Heusler Co2MnGa (Fm-3m): calculated and measured properties

### Lattice constant a
| source | value | notes |
|---|---|---|
| lab | 5.767 Å | - |
| lab | 5.77 Å | L21 full Heusler, 300 K, powder XRD |
| DFT-r2SCAN | 5.677 Å | calculated |
| DFT-PBE | 5.716 Å | calculated |
| DFT-PBEsol | 5.633 Å | calculated |

### Resistivity at 300 K
| source | value | notes |
|---|---|---|
| lab | 130 μΩ cm | L2_1 full Heusler, single crystal, 290 K, electrical transport |
| phonons alone in PBEsol, with the spins held in order, at 300 K | 28.22 μΩ cm | calculated |
| DFT-PBEsol | 28 μΩ cm | calculated |

### Debye temperature
| source | value | notes |
|---|---|---|
| lab | 360 K | L21 full Heusler, single crystal, calorimetric, specific heat |
| SevenNet-l3i5 (machine-learned potential) | 364.8 K | calculated |
| PET-OMat-S (machine-learned potential) | 500.4 K | calculated |
| DFT-r2SCAN | 499.2 K | calculated |
| DFT-PBE | 466.3 K | calculated |
| DFT (LDA) | 491.2 K | calculated |
| PBE, from the elastic constants | 450 K | calculated |
| CHGNet 0.3.0 (machine-learned potential) | 338.1 K | calculated |
| DFT-PBEsol | 485 K | calculated |
| MACE-MPA-0 (machine-learned potential) | 481.6 K | calculated |

### Band gap
| source | value | notes |
|---|---|---|
| lab | 0 eV | a metal, no gap |
| rev-vdW-DF2 | 0.00 eV | calculated |
| r2SCAN+rVV10 | 0.00 eV | calculated |
| DFT-HSE06 | 0.00 eV | calculated |
| MS2 | 0.00 eV | calculated |
| PW91 | 0.00 eV | calculated |
| HISS | 0.00 eV | calculated |
| HSE12s | 0.00 eV | calculated |
| MGGAC | 0.00 eV | calculated |
| rMS-RPBEl | 0.00 eV | calculated |
| DFT-PBEsol | 0.00 eV | calculated |
| DFT-PBE | 0.00 eV | calculated |
| DFT (LDA) | 0.00 eV | calculated |
| r2SCAN+SOC | 0.00 eV | calculated |
| DFT-r2SCAN | 0.00 eV | calculated |

### Net moment
| source | value | notes |
|---|---|---|
| lab | 1.02 μB | saturation moment per atom |
| lab | 1.012 μB | saturation moment per atom, L21 full Heusler (Cu2MnAl type), magnetometry |
| lab | 0.975 μB | saturation moment per atom, L2_1 full Heusler, single crystal, 50 K, vibrating sample magnetometry |
| optB86b-vdW | 1.018 μB/atom | calculated |
| N12 | 1.015 μB/atom | calculated |
| DFT-PBE | 1.027 μB/atom | calculated |
| MS2 | 1.011 μB/atom | calculated |
| WC | 1.019 μB/atom | calculated |
| rVV10 | 1.018 μB/atom | calculated |
| DFT (LDA) | 1.015 μB/atom | calculated |
| PBEsol+SOC | 1.018 μB/atom | calculated |
| AM05 | 1.026 μB/atom | calculated |
| MGGAC | 1.109 μB/atom | calculated |
| DFT-PBEsol | 1.018 μB/atom | calculated |
| DFT-HSE06 | 1.87 μB/atom | calculated |
| LAK | 1.324 μB/atom | calculated |
| DFT-r2SCAN | 1.1 μB/atom | calculated |

### Formation energy
| source | value | notes |
|---|---|---|
| lab | -120 kJ/mol, or -0.312 eV/atom | formation enthalpy, powder, 298 K, high-temperature direct synthesis calorimetry |
| DFT (LDA) | -0.221 eV/atom | calculated |
| DFT-PBEsol | -0.252 eV/atom | calculated |
| r2SCAN+rVV10 | -0.27 eV/atom | calculated |
| rVV10 | -0.215 eV/atom | calculated |
| r2SCAN-L | -0.28 eV/atom | calculated |
| MACE-MPA-0 (machine-learned potential) | -0.257 eV/atom | calculated |
| PET-OMat-S (machine-learned potential) | -0.251 eV/atom | calculated |
| DFT-r2SCAN | -0.223 eV/atom | calculated |
| DFT-PBE | -0.212 eV/atom | calculated |